Calculated properties

C3Si11 (space group R3m) was studied in r²SCAN, where its formation energy per atom equals 0.29 eV per atom.
Within PBEsol, WNi2 (space group Immm) ((001)-plane biaxial strain: +2%) is found to have a lowest zone-center optical phonon frequency (negative if imaginary) of 130.5 cm^-1.
CoIn2 (space group P4/mmm) was studied in PBEsol (remark: without LO-TO splitting), where its ω_max(Γ) equals 235 cm^-1.
Within r²SCAN, SrHOBr (space group P63mc) is found to have a m_h* (harmonic average over directions) of 1.380 m_0.
Within HSE12s, Cs2RbInF4 (space group P2/m) is found to have a θ_D from elastic constants of 165.2 K.
Within PBEsol, LiBSiS4 (space group I-4) is found to have an average volume per atom of 18.0 Å3/atom.
Within HSE06, infinite-layer SrCuO2 ((001)-plane biaxial strain: -0.8%) is found to have an average volume per atom of 13.0 Å3/atom.
HHgCl3 (space group P-1) (under 1.5 GPa) was studied in PET-MAD-S 1.6+D3(BJ) (machine-learned potential) (remark: without LO-TO splitting), where its ω_max(Γ) equals 2596 cm^-1.
VPd2 (space group Immm) was studied in r²SCAN, where its average volume per atom equals 14.1 Å3/atom. Measurements on it find a volume of 14.18 Å³/atom (diffraction).
half-Heusler ZrPtSn was studied in HSEsol, where its calculated E_g equals 1.29 eV.
Within TM, PbNbNO2 (space group I4cm) is found to have an average volume per atom of 13.7 Å3/atom.
La4S2TeSeH4 (space group C2/m) (+2.4% biaxial strain in the (001) plane) was studied in TPSSh, where its calculated E_g equals 2.65 eV.
Within r²SCAN, chalcopyrite CuGaSe2 (space group I-42d) (+0.5% biaxial strain in the (100) plane) is found to have an average volume per atom of 21.9 Å3/atom. Experimentally, unstrained CuGaSe2 (I-42d) has a volume of 21.76 Å³/atom (293 K, diffraction).
Within r²SCAN, ZnAlPO (space group Pca21) is found to have a static dielectric constant of 11.6.
Within PET-MAD-S 1.6 (machine-learned potential), Sn7Ge3PbSi (space group P3m1) is found to have a θ_D from elastic constants of 209.5 K.
CsAgCdO2 (space group C2/m) was studied in r2SCAN+D3(BJ)-ATM (remark: doubtful: it includes the strain energy of another functional's geometry), where its formation energy per atom equals -0.84 eV per atom.
LaPdGeN (space group P4/nmm) was studied in AM05, where its density of states within about 0.2 eV of the Fermi energy equals 0.400 states/eV per atom.
BaCu2AlS4 (space group I-42m) was studied in r²SCAN, where its density equals 4.149 g/cm3, its mean NN distance equals 2.394 Å, its cell parameter a equals 6.394 Å, its c equals 8.215 Å and its ⟨d⟩ from the Al site to its 4 NNs equals 2.255 Å.
Cu2CoI4 (space group I-42m) was studied in HISS, where its conduction-band effective mass equals 2.54 m_0.
Within PBEsol, MoWO6 (space group Pma2) (remark: doubtful) is found to have a m_h* (harmonic average over directions) of 1.576 m_0.
Within TASK, HgZn2Se3 (space group C2) is found to have a conduction-band effective mass of 0.16 m_0.
Sc2RuIr (space group P4/mmm) was studied in r2SCAN+SOC, where its calculated E_g equals 0.00 eV.
Within HISS, ordered GeZr0.5Ti0.5O4 (space group Imm2) (using the Hf2ZrTiO8 cell parameters) is found to have a calculated E_g of 3.54 eV.
Rh2CuIn3 (space group Cmmm) was studied in HSE06, where its formation energy per atom equals -0.44 eV per atom.
ordered Cs0.5Rb0.5PbF3 (space group Pm) was studied in TASK (remark: doubtful), where its conduction-band effective mass equals 1.31 m_0.
NaLiSeO4 (space group F-43m) was studied in DSH, where its calculated smallest valence-to-conduction band gap at the same k-point equals 8.565 eV.
Within PBEsol, Mn2FeZn (space group P4/mmm) is found to have a cell parameter a of 3.929 Å, a c of 3.002 Å, a density of 8.283 g/cm3 and a mean NN distance of 2.472 Å.
Within LDA, B12AsP (space group R3m) is found to have a conduction-band effective mass of 0.36 m_0.
ZnGePAs (space group I212121) was studied in PBEsol, where its formation energy per atom equals -0.16 eV per atom.
Ti4CN3 (space group P-3m1) was studied in r²SCAN, where its density equals 5.272 g/cm3, its mean NN distance equals 2.117 Å, its cell parameter a equals 2.953 Å, its c equals 10.24 Å and its ⟨d⟩ from the Ti site to its 6 NNs equals 2.132 Å.
Within r²SCAN, RbReCl6 (space group R-3) (+1% biaxial strain in (10-10), no Poisson relaxation) is found to have a magnetic moment of 0.25 Bohr magnetons per atom.
Within r²SCAN, SrAuP (space group P63/mmc) (using the SrAuAs cell parameters) is found to have a mean NN distance of 2.846 Å and a ⟨d⟩ from the P site to its 3 NNs of 2.591 Å.